First-principles data

Formula & Space group & System & Functional & Remark & Ionization energy [eV] & observed \\
\hline
Ge2SSe & P21/m & sheet, 4 layers & WC & - & 4.74 & Ge2SSe (alloy, Pnma): ionisation energy = 5.6 eV (XPS) \\
rhombohedral ordered InSe$_{0.5}$S$_{0.5}$ & R3m & 2D sheet, 3 monolayers & HSE06 & doubtful & 6.25 & - \\
KAlF4 & I-4m2 & (100) surface, 18.3 Å film & PBE+D3(BJ) & - & 8.70 & - \\
hexagonal BP & P6$_3$/mmc & 2D sheet, 2 monolayers & r2SCAN & doubtful: the k-points may have missed a band edge, or a crossing of bands & 5.36 & - \\
NaBiS2 & R-3m & (11-20) surface, 6.1 Å film & PBEsol & - & 4.52 & - \\
rhombohedral TaNbMo$_2$O$_{11}$ & R3m & 2D sheet, 2 monolayers & PBE+D3(BJ) & doubtful & 8.75 & - \\
CuPt-ordered In$_{0.5}$Ga$_{0.5}$Sb (11$\bar{2}$0) surface & R3m & t$_{film}$ = 8.9 Å & PW91 & - & 4.61 & - \\
monoclinic Ga$_2$S$_3$ (010) surface & - & t$_{film}$ = 13.1 Å & PBE & - & 6.17 & - \\
GaBP2 & P3m1 & (11-20) surface, 5.2 Å film & SCAN & - & 5.55 & - \\
trigonal MoSSe & P$\bar{3}$m1 & 2D sheet, 1L & HSE06@PBE & doubtful & 6.18 & - \\
orthorhombic Sb$_2$Se$_3$ & Pnma & 2D sheet, 2 monolayers & HSE06+D3(BJ) & - & 5.34 & Sb2Se3 (orthorhombic, Pbnm setting, Pnma): ionisation energy = 5.13 eV ((100) face, XPS valence band edge and secondary electron cut-off) \\
tetragonal ordered YSc$_{0.5}$In$_{0.5}$N$_2$ (100) surface & I4/mmm & t$_{film}$ = 9.5 Å & LDA & - & 3.55 & - \\
LiBr & - & (001)-oriented slab, thickness ≈ 14 Å, Na substituted for the outermost Li & PBE & - & 5.96 & - \\
hexagonal WSeTe & P6$_3$mc & 2D sheet, 3 monolayers & rev-vdW-DF2 & doubtful & 5.53 & - \\
rhombohedral Sb$_2$Se$_2$Te & R3m & 2D sheet, 2 monolayers & PBE0@PBE & doubtful & 5.75 & - \\
clinopyroxene MgGeO3 & C2/c & (001) surface, 5.1 Å film & PBE & - & 6.33 & - \\
orthorhombic In$_3$PAsSb (010) surface & Imm2 & t$_{film}$ = 8.9 Å & HSEsol & - & 5.14 & - \\
1T-SnSe2 & P-3m1 & sheet, 3 layers & HSE06@PBE & - & 6.35 & - \\
rhombohedral Sb2Te3 & R-3m & sheet, 1 layer & r²SCAN+D4 & - & 5.09 & - \\
InTe & - & 2D sheet & LDA & - & 5.62 & - \\
trigonal PbCdSSe (11$\bar{2}$0) surface & P3m1 & t$_{film}$ = 8.1 Å & rVV10 & - & 5.46 & - \\
wurtzite InSb (10$\bar{1}$0) surface & - & t$_{film}$ = 4.0 Å & WC & - & 4.75 & InSb (F-43m): ionisation energy = 4.8 eV (photoemission threshold) \\
rhombohedral ordered In$_{0.25}$Ga$_{0.75}$Sb (11$\bar{2}$0) surface & R3m & t$_{film}$ = 8.9 Å & LDA & - & 4.67 & - \\
α-SnSe & Pnma & 2D sheet, 1L & rev-vdW-DF2 & - & 4.48 & SnSe (orthorhombic (GeS-type, Pnma)): ionisation energy = 4.92 eV ((100) face, XPS secondary cut-off) \\